Computed values

TaPdGe [P-6m2]; PET-OMat-S (machine-learned potential) (remark: without LO-TO splitting); highest zone-center phonon: 238 cm⁻¹
NbWV2Ge2 [P4mm]; r2SCAN (remark: without LO-TO splitting); highest zone-center phonon: 330 cm⁻¹
InAl4P3As2 [I-4m2]; PET-MAD-S 1.6 (machine-learned potential) (remark: without LO-TO splitting); highest zone-center phonon: 456 cm⁻¹
Ca3Cd2Cu2As4 [P-3m1], -2.25% biaxial strain in the (11-20) plane; PET-MAD-S 1.6+D3(BJ) (machine-learned potential) (remark: without LO-TO splitting); highest zone-center phonon: 247 cm⁻¹
MgMoN2 [P6_3/mmc], uniaxial strain ε = +1% along [0001]; PBEsol (remark: without LO-TO splitting); highest zone-center phonon: 773 cm⁻¹
Ir2CuAl [P4mm]; PBEsol (remark: without LO-TO splitting); highest zone-center phonon: 341 cm⁻¹
B20 PtAl [P213], +1.6% biaxial strain in the (111) plane; optPBE-vdW (remark: without LO-TO splitting); highest zone-center phonon: 313 cm⁻¹
Cd5NiO6 [C2/m]; PBEsol (remark: without LO-TO splitting); highest zone-center phonon: 455 cm⁻¹
thortveitite-type In2Ge2O7 [C2/m], +1% biaxial strain in the (001) plane; PBEsol (remark: without LO-TO splitting); highest zone-center phonon: 972 cm⁻¹
SrCa2Al [P4mm]; PBEsol (remark: without LO-TO splitting); highest zone-center phonon: 207 cm⁻¹
yttrium orthoscandate [Imma], under 15 GPa; r2SCAN+D3(BJ)-ATM (remark: without LO-TO splitting); highest zone-center phonon: 791 cm⁻¹
Rh3Zn2Sb [P-3m1]; r2SCAN (remark: without LO-TO splitting); highest zone-center phonon: 203 cm⁻¹
LiSrP [P-6m2], biaxially strained by +2.4% in the (11-20) plane; HSE06 (remark: without LO-TO splitting); highest zone-center phonon: 422 cm⁻¹
Rb2BeO2 [I4/mmm]; r2SCAN (remark: without LO-TO splitting); highest zone-center phonon: 1461 cm⁻¹
MgYSn2 [P4/mmm], shear strain of +1.5% between the [001] and [110] directions; HSE06 (remark: without LO-TO splitting); highest zone-center phonon: 208 cm⁻¹
Pt2AuAl [P4/mmm], on the lattice of Pt2CuAl; optPBE-vdW (remark: without LO-TO splitting); highest zone-center phonon: 245 cm⁻¹
Al4AsSb3 [Amm2]; PET-MAD-S 1.6 (machine-learned potential) (remark: without LO-TO splitting); highest zone-center phonon: 345 cm⁻¹
CuIrGa2 [Fm-3m]; PET-OMAD-S (machine-learned potential) (remark: without LO-TO splitting); highest zone-center phonon: 184 cm⁻¹
TiCuAl6 [P4/mmm]; PBEsol (remark: without LO-TO splitting); highest zone-center phonon: 339 cm⁻¹
Ga4P3As [R-3m]; MACE-MPA-0 (machine-learned potential) (remark: without LO-TO splitting); highest zone-center phonon: 213 cm⁻¹
LaRhAl4Si2 [P4/mmm]; PET-OMAD-S (machine-learned potential) (remark: without LO-TO splitting); highest zone-center phonon: 455 cm⁻¹
Rb3TaSeTe3 [R3m]; r2SCAN (remark: without LO-TO splitting); highest zone-center phonon: 282 cm⁻¹
In4PN2Sb [P-4m2]; PBEsol (remark: without LO-TO splitting); highest zone-center phonon: 442 cm⁻¹
cubic perovskite strontium ferrate(IV) [Pm-3m], ε = +4.5% along [001], all other strain components zero; r2SCAN (remark: without LO-TO splitting); highest zone-center phonon: 510 cm⁻¹; vs experiment: unstrained SrFeO3 (cubic perovskite, Pm-3m): highest zone-centre phonon 559 cm⁻¹ (300 K, far-infrared ellipsometry)
ZrPtS2Se2 [P-3m1]; rVV10 (remark: without LO-TO splitting); highest zone-center phonon: 309 cm⁻¹
PdNi3Ge2 [P4mm]; PET-OMat-S (machine-learned potential) (remark: without LO-TO splitting); highest zone-center phonon: 296 cm⁻¹
GaBiO4 [Cmmm], +6.75% shear strain between [100] and [001]; LDA (remark: without LO-TO splitting); highest zone-center phonon: 724 cm⁻¹
TaNb2W3 [P4/mmm]; HSE06 (remark: without LO-TO splitting); highest zone-center phonon: 250 cm⁻¹
VRu2Zn [P4/mmm], ε = -1.5% along [110], all other strain components zero; PET-MAD-S 1.6 (machine-learned potential) (remark: without LO-TO splitting); highest zone-center phonon: 288 cm⁻¹
KCoO2 [P4/nmm], under biaxial strain of +2% in the (001) plane, other dimensions fixed; PBEsol (remark: not the ground state; without LO-TO splitting); highest zone-center phonon: 747 cm⁻¹
ScLiGaAl [Pmmm]; HSE06 (remark: without LO-TO splitting); highest zone-center phonon: 404 cm⁻¹
Ti3In [I4/mmm], uniaxial strain ε = +2% along [001]; HSE06 (remark: without LO-TO splitting); highest zone-center phonon: 286 cm⁻¹